hexagonal ReB$_{4}$ (rhenium tetraboride) (space group P6$_{3}$/mmc, No. 194) by optB88-vdW => G$_{iso}$ 211 GPa, Young's modulus (isotropic average) 513 GPa, polycrystalline Poisson's ratio ν 0.218, C$_{11}$ 555 GPa, C$_{12}$ 119 GPa, C$_{13}$ 122 GPa
sapphire (aluminium oxide) by r²SCAN+D3 (remark: of the electrons alone, at long wavelengths) => refraction index 1.75, refractive index anisotropy (Δn) 0.00898 [lab value: refractive index 1.77 (sapphire, visible), size of the birefringence 0.008 (corundum, single crystal, visible)]
rhombohedral TlBiS$_{2}$ (thallium bismuth sulfide) (space group R-3m, No. 166), using the r2SCAN-rVV10 relaxed structure by B3LYP => calculated smallest direct band-gap energy E$_{g}$,dir 1.30 eV [lab value: band gap 0.4 eV]
V2CAs (space group P63/mmc) by revPBE+D3 => spin magnetic moment of V 0.00 μB
D022 vanadium trialuminide by rVV10 => lattice parameter a 3.763 Å, c-axis length 8.310 Å [lab value: a = 3.78, c = 8.322 Å (tetragonal)]
almandine garnet Al$_{2}$Fe$_{3}$O$_{12}$Si$_{3}$ by MS2 => volume per atom 9.5 Å^3/atom [lab value: volume 9.57 Å³/atom (293 K, diffraction)]
antifluorite lithium telluride by PBE0 => volume per atom 22.8 Å^3/atom [lab value: volume 22.93 Å³/atom (diffraction)]
powellite (calcium molybdate) by PBE+D3 (remark: the highest polar mode's) => Γ-point TO mode frequency 781 cm^-1
La2MgTiO6 (space group P21/c) by HSEsol => E$_{form}$ -3.50 eV per atom
cubic Co$_{2}$GaTi (space group Fm-3m, No. 225) by optB88-vdW => net magnetic moment μ 0.25 Bohr magnetons per atom [lab value: saturation moment per atom 0.2 μB (L2_1)]
kesterite CZGS (space group I-4, No. 82) by LDA => volume per atom 17.6 Å^3/atom
tetragonal CoGa$_{3}$ (space group P4$_{2}$/mnm, No. 136) by r²SCANh => E$_{form}$ -0.14 eV per atom [lab value: formation enthalpy -117.6 kJ/mol (powder, 298 K, direct synthesis calorimetry)]
orthorhombic BaIn$_{2}$La$_{2}$Se$_{7}$ (space group Pbam, No. 55) by AM05 => lattice parameter a 12.076 Å, lattice constant b 12.852 Å, c-axis length 4.189 Å
monoclinic Ba$_{3}$Se$_{9}$Ta$_{2}$ (space group P2$_{1}$/c, No. 14) by revTPSS => calculated band-gap energy 1.25 eV [lab value: band gap 1.6 eV (monoclinic Ba3TM2Se9 type, powder, 298 K, UV-vis diffuse reflectance)]
chalcopyrite cadmium silicon arsenide by B3LYP (remark: of the electrons alone, at long wavelengths) => refraction index 3.34, refractive index anisotropy (Δn) 0.00381
chalcopyrite CuInSe2 (space group I-42d) by B3LYP => C$_{33}$ 70.0 GPa, C$_{44}$ 32.6 GPa, C$_{66}$ 31.9 GPa
orthorhombic PdSe2 (space group Pbca) by MS2 => volume per atom 22.9 Å^3/atom [lab value: volume 21.20 Å³/atom (diffraction)]
fluorite CdF2 (space group Fm-3m) by vdW-DF3-opt2 => bulk modulus K 105 GPa [lab value: bulk modulus 100.56 GPa (fluorite, 295 K, isothermal, ultrasonic pulse)]
natisite-type GeLi$_{2}$O$_{5}$Ti by HSE06+D3 => ε$_{∞}$ 3.34
zinc blende indium(III) phosphide (space group F-43m, No. 216), using the r2SCAN-rVV10 relaxed structure by B3LYP => calculated band-gap energy 1.60 eV [lab value: band gap 1.34 eV (298 K)]
orthorhombic AsNaSe$_{2}$ (space group Pbca, No. 61) by B3LYP => E$_{form}$ -0.64 eV per atom
tetragonal EuPd$_{2}$Si$_{2}$ (space group I4/mmm, No. 139) by RPBE (remark: in its own antiferromagnetic order) => net magnetic moment μ 0.00 Bohr magnetons per atom
Tl3AsSe3 (space group R3m), on the r2SCAN+rVV10 structure by LC-ωPBE => calculated band-gap energy 4.93 eV [lab value: band gap 1.3 eV]
tetragonal Br$_{5}$CsPb$_{2}$ by rVV10, Reuss's bound, as under hydrostatic pressure => bulk modulus K 18 GPa [lab value: bulk modulus 11.5 GPa (tetragonal layered, high-pressure diffraction)]